Within r2SCAN+rVV10, tetragonal MnF2(100)/cubic InSb(110) is found to have a work of separation of 0.533 J/m², a shortest distance across of 2.30 Å and an interface dipole of 0.265 eV. Within r2SCAN+rVV10, I4/mmm In(110) on Pnnm CuSe2(010) is found to have a work of separation of 1.40 J/m², a shortest distance across of 2.61 Å and a contact potential of -1.11 eV. Within r²SCAN, B2 TiRu in Pm-3m (no spin) is found to have an energy of formation of -0.8 eV/atom. When TiRu (Pm-3m) is measured, the formation enthalpy is -154 kJ/mol, or -0.798 eV per atom (by calorimetry). Within HSE06, Ca3AsCl3 in Pm-3m is found to have a calculated least direct gap of 2.76 eV and a calculated band gap with spin-orbit coupling of 2.68 eV. α-W(100)/trigonal HfS2(0001), coincidence cell 2 was studied in r2SCAN+rVV10, where its shortest distance across equals 2.38 Å and its interface dipole equals -0.814 eV. Ca0.5Pb0.5TiO3/NaTaO3, pseudomorphic on LaAlO3(001) was studied in a dielectric-dependent hybrid + SOC (remark: this method failed a lab check: barrier for electrons), where its electron barrier from the first layer into the second equals 0.370 eV. Within r2SCAN+rVV10, cubic LaRh2(100)/monoclinic As2Te3(001) (remark: this method failed a lab check: work of separation) is found to have a work of separation of 2.87 J/m². the interface between Ru(0001) and rutile-structured GeO2(101) was studied in r2SCAN+rVV10, where its spacing equals 1.50 Å.